Task: estimate the r²SCAN result for OSi3Ti4 [Cmmm].
Answer: mean atomic volume 14.8 Å^3/atom

Task: estimate the N12 result for Co2Mn2NiPdPt2 [C2/m].
Answer: net spin moment 1.47 μ_B/atom

In the lab, I3Sb (R-3) shows a band gap of 2.2 eV.
Q: What does HSEsol give for I3Sb [P-31m]?
A: The theoretical band gap is 2.29 eV.

Task: estimate the LDA result for PdCo2Pt5Ni2 [P2/m] (+2% uniaxial strain along [100]).
Answer: net spin moment 0.68 μ_B/atom

Q: What does r²SCAN+rVV10 give for Ni2Ga2Se5 [P-3m1]?
A: The bulk modulus K is 47 GPa.

Q: What does PET-MAD-S 1.6 (machine-learned potential) give for MoO2PSr [P4/mmm]?
A: The mean atomic volume is 15.7 Å^3/atom.

Q: What does r²SCAN give for AgNiI4 [C2] (+3% shear strain between [010] and [100])?
A: The net spin moment is 0.00 μ_B/atom.

Q: What does HSE give for Pt10CuNi [P2/m]?
A: The formation enthalpy is -0.11 eV atom⁻¹.

Task: estimate the GGA-PBEsol result for the Co-Sn compound Co13Sn3 [Pm-3m].
Answer: mean atomic volume 12.1 Å^3/atom

Task: estimate the PET-OMAD-S+D3(BJ) (machine-learned potential) result for KBiSSe [R3m] (R3m order with 33% unlike pairs).
Answer: mean atomic volume 26.8 Å^3/atom

When CS2 (phase not stated) is measured, the density is 1.5539 g/cm³ (157.5 K).
Q: What does r²SCAN+rVV10 give for CS2 [Pa-3]?
A: The mass density is 2.853 g/cm3, the average nearest-neighbor distance ⟨dNN⟩ is 2.142 Å, the unit cell dimension a is 5.618 Å and the minimum distance from C to any other atom is 2.373 Å.

Q: What does CAM-B3LYP give for Hg3SSe2 [P3m1] (+2% uniaxial strain along [0001], other dimensions held)?
A: The theoretical band gap is 2.15 eV.

Measurements on CuS2Sb (Pnma) find a = 6.018, b = 3.796, c = 14.495 Å (diffraction, on the paper's own axes). Measurements on CuS2Sb (orthorhombic, Pnma) at ambient pressure find a density of 4.98 g/cm³.
Q: What does HSE give for CuS2Sb [Pnma] (at 3 GPa)?
A: The unit cell dimension a is 5.951 Å, the lattice constant b is 3.743 Å, the c is 14.25 Å, the mass density is 5.221 g/cm3 and the average nearest-neighbor distance ⟨dNN⟩ is 2.325 Å.

Task: estimate the GGA-PBEsol result for SrTa7O9 [P4/mmm] (remark: without LO-TO splitting).
Answer: highest optical phonon frequency at Γ 663 1/cm

Task: estimate the SevenNet-0+D3(BJ) (machine-learned potential) result for Na2SrBe2F8 [R-3m].
Answer: formation enthalpy -3.30 eV atom⁻¹

Q: What does rev-vdW-DF2 give for Bi6S2Se4Te3 [P-1]?
A: The mean atomic volume is 30.3 Å^3/atom.

Task: estimate the GGA-PBEsol result for the Co-Pt-Pd compound CoPt2Pd [P4/mmm] (spins 90° spiral).
Answer: net spin moment 0.00 μ_B/atom

Q: What does LDA give for Sn2TiS3Te3 [P3m1] (on the lattice of Sn2ZrS3Te3) (remark: doubtful)?
A: The near-Fermi-level density of states (DOS, window half-width ≈ 0.2 eV) is 0.334 states/eV per atom.

Task: estimate the PET-MAD-S 1.6 (machine-learned potential) result for GeSc2S2Te2 [Imm2] (-0.75% uniaxial strain along [010]).
Answer: mean atomic volume 25.1 Å^3/atom

Task: estimate the HSE result for the sodium uranium bromide Na2UBr6 [Fm-3m].
Answer: formation enthalpy -1.55 eV atom⁻¹

Q: What does LDA give for ordered Mg0.5Hg0.5S [Pmc21] (remark: doubtful: it includes the strain energy of another functional's geometry)?
A: The formation enthalpy is -0.86 eV atom⁻¹.

Task: estimate the GGA-PBEsol result for the Cu-Ni compound CuNi [Pmma] (on the lattice of CuPt).
Answer: net spin moment 0.17 μ_B/atom

Task: estimate the HSE result for the Mo-Pt-Al compound MoPtAl [Cmmm].
Answer: near-Fermi-level density of states (DOS, window half-width ≈ 0.2 eV) 0.261 states/eV per atom

Q: What does PET-OMat-S (machine-learned potential) give for the Co-Rh-Ni compound Co4RhNi [P-6m2]?
A: The formation enthalpy is 0.03 eV atom⁻¹.

Q: What does r²SCAN+D3(BJ) give for the lithium scandium bismuth oxide LiSc2BiO6 [R3] (R3 order with 12% unlike pairs)?
A: The electron effective mass is 0.51 mₑ.

Task: estimate the GGA-PBEsol result for Nb2TiZr2N5 [R3m] (on the lattice of Cr2TiZr2N5).
Answer: near-Fermi-level density of states (DOS, window half-width ≈ 0.2 eV) 0.341 states/eV per atom

Task: estimate the r²SCAN-L result for AsPtSbSr [Cm].
Answer: near-Fermi-level density of states (DOS, window half-width ≈ 0.4 eV) 0.337 states/eV per atom

Task: estimate the r²SCAN result for HfZrMo4O16 [Pm] (+1.6% biaxial strain in the (001) plane).
Answer: theoretical min. direct gap 3.828 eV

Q: What does MACE-MPA-0 (machine-learned potential) give for the rubidium potassium silver arsenide RbK4AgAs2 [R-3m]?
A: The second-order elastic constant C44 is 3.76 GPa, the Poisson's ratio (Voigt–Reuss–Hill average) is 0.313, the longitudinal sound velocity vl (polycrystalline) is 2.851 km/s, the transverse elastic wave velocity in the polycrystal is 1.489 km/s and the ΘD (elastic) is 153.6 K.

Task: estimate the HSEsol result for the W-Rh compound WRh3 [I4/mmm].
Answer: lowest zone-center optical phonon frequency (negative if imaginary) 97.02 1/cm

Task: estimate the GGA-PBEsol result for CsCoBr3 [Pm-3m] (remark: not the ground state).
Answer: mean atomic volume 26.9 Å^3/atom

Q: What does GFN1-xTB (tight binding) give for SnGe [Amm2] (-1% uniaxial strain along [100])?
A: The mean atomic volume is 20.0 Å^3/atom.